Calculated properties

- CsBe4P3 (space group No. 123): GAM (remark: doubtful) ε_s 14.7
- NaBaHgSb (space group F-43m): GGA-PBEsol (remark: doubtful) ε_s 36.2
- Zn2HfSiO6 (space group No. 146): r2SCAN+D3(BJ)-ATM ε_s 24.6
- Cs2SICl3Br2 (space group Fmm2): GGA-PBEsol ε_s 10.7
- Ca2MgAsSb (space group No. 36), under an applied pressure of 4 GPa: r²SCAN ε_s 14.0
- Rb2TeCl6 (space group I4/m): r²SCAN ε_s 8.1
- rutile GeO2 (space group P42/mnm): SOGGA ε_s 13.9 [measured: static permittivity 14.5 (single crystal, in the basal plane, infrared reflectance)]
- KHBrI (space group No. 6): GGA-PBEsol ε_s 6.6